First-principles data

r²SCAN run on EuGdV2O8 (space group I-4m2, No. 119) finished: formation energy from the elements = -3.11 eV/atom
r²SCAN run on SrRh2B2 (space group I4/mmm, No. 139) finished: volume = 16.0 Å³ per atom [experiment: SrRh2B2 (Fddd): volume = 15.02 Å³/atom (diffraction)]